Simulation summary

Calculations on wurtzite zinc monoselenide with PBEsol (remark: without LO-TO splitting) yield an ω_max(Γ) of 212 cm⁻¹. Measurements on ZnSe (zinc blende, F-43m) find a highest zone-centre phonon of 205 cm⁻¹ (powder, 300 K, Raman scattering).